Formula & Symmetry & Case & lab value & Theory & Result \\
\hline
zirconium iron telluride (Zr$_6$FeTe$_2$) & No. 189 & -3% uniaxial deformation along [1$\bar{1}$00] & unstrained Zr6FeTe2 (P-62m): a = 7.757, c = 3.625 Å (powder XRD) & PBEsol & unit-cell edge length a 7.582 Å; lattice parameter c 3.592 Å; crystallographic density D$_x$ 7.816 g/cm^3; mean nearest-neighbour distance 2.765 Å; shortest Te nearest-neighbour distance 2.912 Å; longest Te bond length in the first coordination shell 3.018 Å \\
Ca-Hg compound Ca$_3$Hg$_2$ & No. 127 & - & a = 8.476, c = 4.197 Å (U3Si2 type) & PBE & unit-cell edge length a 8.546 Å; lattice parameter c 4.231 Å; crystallographic density D$_x$ 5.604 g/cm^3; mean nearest-neighbour distance 3.251 Å \\
Ti3VSi2Ge2 & Pmmm & +1.6% biaxial strain in the (001) plane & - & r2SCAN & unit-cell edge length a 3.637 Å; unit-cell parameter b 4.509 Å; lattice parameter c 7.348 Å; crystallographic density D$_x$ 5.458 g/cm^3; mean nearest-neighbour distance 2.574 Å; shortest V nearest-neighbour distance 2.553 Å \\
Zn$_2$Mg$_2$S$_3$Se & No. 156 & - & - & PBE & unit-cell edge length a 3.987 Å; lattice parameter c 13.07 Å; crystallographic density D$_x$ 3.272 g/cm^3; mean nearest-neighbour distance 2.418 Å \\
vanadium tantalum carbide (VTaC$_2$) & No. 174 & - & - & PBE & unit-cell edge length a 5.091 Å; lattice parameter c 5.883 Å; crystallographic density D$_x$ 9.654 g/cm^3; mean nearest-neighbour distance 2.072 Å; shortest Ta nearest-neighbour distance 2.164 Å; longest Ta bond length in the first coordination shell 2.201 Å \\
BAl3Sb4 & Pmm2 & at 1.5 GPa & - & PBEsol & unit-cell edge length a 3.821 Å; unit-cell parameter b 5.332 Å; lattice parameter c 9.539 Å; crystallographic density D$_x$ 4.945 g/cm^3; mean nearest-neighbour distance 2.523 Å; shortest Sb nearest-neighbour distance 2.251 Å \\
Cd$_2$Si$_2$P$_3$I$_3$ & No. 8 & - & - & rev-vdW-DF2 & unit-cell edge length a 20.87 Å; unit-cell parameter b 3.734 Å; lattice parameter c 6.560 Å; crystallographic density D$_x$ 5.010 g/cm^3; mean nearest-neighbour distance 2.596 Å; conventional unit cell angle β 101.9 degrees \\
Th3B2C3 & P2/m & +1% uniaxial strain along [001] & Th3B2C3 (P2/m): a = 3.703 Å (single crystal, single-crystal X-ray diffraction, on the paper's own axes); unstrained Th3B2C3 (P2/m): density = 9.94 g/cm³ (from unit cell) & r2SCAN & unit-cell edge length a 3.740 Å; unit-cell parameter b 3.786 Å; lattice parameter c 9.341 Å; crystallographic density D$_x$ 9.604 g/cm^3; mean nearest-neighbour distance 2.071 Å; shortest Th nearest-neighbour distance 2.543 Å \\
Mg3CoF8 & Cmmm & -1% biaxial strain in the (100) plane & - & PBEsol & unit-cell edge length a 6.576 Å; unit-cell parameter b 6.503 Å; lattice parameter c 6.096 Å; crystallographic density D$_x$ 3.616 g/cm^3; mean nearest-neighbour distance 1.976 Å; shortest F nearest-neighbour distance 1.958 Å \\
yttrium indium aluminum nitride (YInAl$_2$N$_4$) & No. 47 & - & - & PBEsol & unit-cell edge length a 3.181 Å; unit-cell parameter b 4.528 Å; lattice parameter c 6.270 Å; crystallographic density D$_x$ 5.767 g/cm^3; mean nearest-neighbour distance 2.222 Å \\
Ba2RuNbO6 & P4/mmm & +1.6% biaxial strain in the (110) plane & - & PBE & unit-cell edge length a 4.110 Å; lattice parameter c 8.225 Å; crystallographic density D$_x$ 6.751 g/cm^3; mean nearest-neighbour distance 2.186 Å; shortest O nearest-neighbour distance 1.991 Å; longest O bond length in the first coordination shell 2.122 Å \\
rubidium-intercalated graphite (RbC$_8$) & - & -2.25% uniaxial deformation along [010] & RbC8 (Fddd): a = 4.95, c = 22.78 Å (on the paper's own axes) & r2SCAN & unit-cell edge length a 4.975 Å; unit-cell parameter b 8.391 Å; lattice parameter c 22.61 Å; crystallographic density D$_x$ 2.556 g/cm^3; mean nearest-neighbour distance 1.597 Å; shortest Rb nearest-neighbour distance 3.152 Å \\
Na$_3$Cl$_2$I & No. 164 & - & - & PBE & unit-cell edge length a 4.226 Å; lattice parameter c 10.35 Å; crystallographic density D$_x$ 2.767 g/cm^3; mean nearest-neighbour distance 2.949 Å; shortest Na nearest-neighbour distance 2.906 Å; longest Na bond length in the first coordination shell 3.167 Å \\
M'-lutetium tantalate & - & +1% uniaxial deformation along [010] & LuTaO4 (M'-type fergusonite, P2/a, P2/c): a = 5.237, b = 5.424, c = 5.058 Å (ceramic, P2/a setting, powder XRD, on the paper's own axes); unstrained LuTaO4 (phase not stated): density = 9.75 g/cm³ & r2SCAN & unit-cell edge length a 5.059 Å; unit-cell parameter b 5.477 Å; lattice parameter c 5.240 Å; crystallographic density D$_x$ 9.656 g/cm^3; mean nearest-neighbour distance 1.971 Å; shortest Ta nearest-neighbour distance 1.876 Å \\
InScAsI & P-6m2 & - & - & rev-vdW-DF2 & unit-cell edge length a 3.998 Å; lattice parameter c 18.66 Å; crystallographic density D$_x$ 4.649 g/cm^3; mean nearest-neighbour distance 2.764 Å; shortest I nearest-neighbour distance 3.029 Å; longest I bond length in the first coordination shell 3.029 Å \\
Mo$_2$S$_2$SeTe & No. 156 & - & - & PBE+D3(BJ) & unit-cell edge length a 3.259 Å; lattice parameter c 12.62 Å; crystallographic density D$_x$ 6.619 g/cm^3; mean nearest-neighbour distance 2.499 Å \\
GaInNAs & No. 156 & - & - & PBE & unit-cell edge length a 3.697 Å; lattice parameter c 6.639 Å; crystallographic density D$_x$ 5.778 g/cm^3; mean nearest-neighbour distance 2.275 Å \\
SnPtS4 & P2/m & +1% biaxial strain in the (100) plane & - & PBE+D3(BJ) & unit-cell edge length a 5.216 Å; unit-cell parameter b 3.668 Å; lattice parameter c 6.320 Å; crystallographic density D$_x$ 6.070 g/cm^3; mean nearest-neighbour distance 2.437 Å; shortest Pt nearest-neighbour distance 2.410 Å \\
KFeTi3O8 & Cm & - & - & PBE+U & unit-cell edge length a 14.37 Å; unit-cell parameter b 3.009 Å; lattice parameter c 10.19 Å; conventional unit cell angle β 134.5 degrees \\
WMoGe2Si2 & P4mm & +1% uniaxial strain along [110] & - & PBE & unit-cell edge length a 3.296 Å; lattice parameter c 8.071 Å; crystallographic density D$_x$ 9.112 g/cm^3; mean nearest-neighbour distance 2.641 Å; shortest Si nearest-neighbour distance 2.627 Å; longest Si bond length in the first coordination shell 2.763 Å \\
Eu3Pt4Ge16 & I4/mmm & - & - & PBE+U & unit-cell edge length a 6.464 Å; lattice parameter c 23.43 Å \\
molybdenum rhenium sulfide (MoReS$_4$) & No. 187 & - & - & rev-vdW-DF2 & unit-cell edge length a 3.172 Å; lattice parameter c 12.16 Å; crystallographic density D$_x$ 6.434 g/cm^3; mean nearest-neighbour distance 2.408 Å \\
HfMgSi$_2$O$_7$ & No. 5 & (010) in-plane biaxial strain of -1.2% & - & PBE & unit-cell edge length a 6.500 Å; unit-cell parameter b 8.605 Å; lattice parameter c 4.704 Å; crystallographic density D$_x$ 4.819 g/cm^3; mean nearest-neighbour distance 1.714 Å; shortest Hf nearest-neighbour distance 2.054 Å \\
Ti$_4$Si$_3$Ge & No. 10 & (001) in-plane biaxial strain of +1.2% & - & PBEsol & unit-cell edge length a 4.340 Å; unit-cell parameter b 3.661 Å; lattice parameter c 7.468 Å; crystallographic density D$_x$ 4.891 g/cm^3; mean nearest-neighbour distance 2.602 Å; shortest Ge nearest-neighbour distance 2.649 Å \\
scandium copper indium oxide (ScCu$_2$InO$_4$) & No. 164 & +1% uniaxial deformation along [1$\bar{1}$00] & - & PBE & unit-cell edge length a 3.325 Å; lattice parameter c 11.56 Å; crystallographic density D$_x$ 5.299 g/cm^3; mean nearest-neighbour distance 1.927 Å; shortest Sc nearest-neighbour distance 2.152 Å; longest Sc bond length in the first coordination shell 2.165 Å \\
LiTaO3 & Cmcm & -2% biaxial strain in the (100) plane & unstrained LiTaO3 (3m, R3c): density = 7.45 g/cm³ (single crystal) & PBEsol & unit-cell edge length a 6.702 Å; unit-cell parameter b 7.376 Å; lattice parameter c 5.523 Å; crystallographic density D$_x$ 5.739 g/cm^3; mean nearest-neighbour distance 1.883 Å; shortest Li nearest-neighbour distance 1.890 Å \\
zirconium vanadium nitride (Zr$_2$V$_3$N$_5$) & No. 166 & - & - & PBE & unit-cell edge length a 3.073 Å; lattice parameter c 37.01 Å; crystallographic density D$_x$ 6.670 g/cm^3; mean nearest-neighbour distance 2.143 Å \\
Al$_2$SbAs & No. 115 & - & - & PBE & unit-cell edge length a 4.230 Å; lattice parameter c 5.989 Å; crystallographic density D$_x$ 3.885 g/cm^3; mean nearest-neighbour distance 2.560 Å \\
SnSiO$_4$ & No. 113 & (001) in-plane biaxial strain of +1.5% & - & PBE & unit-cell edge length a 4.593 Å; lattice parameter c 5.927 Å; crystallographic density D$_x$ 5.598 g/cm^3; mean nearest-neighbour distance 1.845 Å; shortest Si nearest-neighbour distance 1.803 Å; longest Si bond length in the first coordination shell 1.953 Å \\
molybdenum zirconium nitride (Mo$_3$ZrN$_2$) & No. 38 & under 15 GPa pressure & - & r2SCAN & unit-cell edge length a 3.005 Å; unit-cell parameter b 6.923 Å; lattice parameter c 7.244 Å; crystallographic density D$_x$ 8.972 g/cm^3; mean nearest-neighbour distance 2.019 Å; mean distance between the molybdenum site and the 3 closest atoms 2.060 Å \\
calcium iron phosphide (Ca$_2$Fe$_7$P$_4$) & No. 31 & - & - & PBE & unit-cell edge length a 3.721 Å; unit-cell parameter b 9.373 Å; lattice parameter c 10.39 Å \\
WPBr & No. 187 & - & - & PBE+D3(BJ) & unit-cell edge length a 3.166 Å; lattice parameter c 12.29 Å; crystallographic density D$_x$ 9.176 g/cm^3; mean nearest-neighbour distance 2.547 Å \\